With DFT (LDA), we obtain for Al4CdP4Te (R3m) an average volume per atom of 22.1 Å^3/atom. Calculations on SrCuGa (P4/nmm) with DFT-PBEsol yield a DOS within ~0.2 eV of E_F of 0.718 states/eV per atom, a Voigt–Reuss–Hill shear modulus of 19.76 GPa, a Young's modulus (Voigt–Reuss–Hill average) of 50.87 GPa, an elastic stiffness c11 of 96.05 GPa, an elastic stiffness c12 of 7.73 GPa and an elastic stiffness c13 of 27.45 GPa. Calculations on ordered Ba0.5Sr0.25Ca0.25 (Pmmm) with DFT-PBEsol yield an E_form of 0.02 eV/atom. Calculations on kagome iron germanide with HSEsol (remark: without LO-TO splitting) yield a maximum zone-center phonon frequency (no LO-TO splitting) of 318 1/cm. In experiments on FeGe (cubic B20, P213), the highest zone-centre phonon is 290 cm⁻¹ (single crystal, far-infrared reflectivity). With DFT-r2SCAN, we obtain for zinc metasilicate (R32) an average volume per atom of 8.8 Å^3/atom. Experimentally, ZnSiO3 (C2/c) has a volume of 11.05 Å³/atom (diffraction). Calculations on Pd3Pt (P-6m2) with SCAN yield a DOS within ~0.2 eV of E_F of 1.855 states/eV per atom, a Fermi-surface average of v_F of 2.763 10⁵ m/s and an energy per atom referenced to the Pm-3m structure of 31.05 meV atom⁻¹. Calculations on rutile chromium dioxide with DFT-r2SCAN (remark: not the ground state) yield an average volume per atom of 9.5 Å^3/atom. As measured, it has a volume of 9.50 Å³/atom (diffraction). Calculations on SnGeCO6 (P312) with RPA@r2SCAN yield an E_form of -0.93 eV/atom.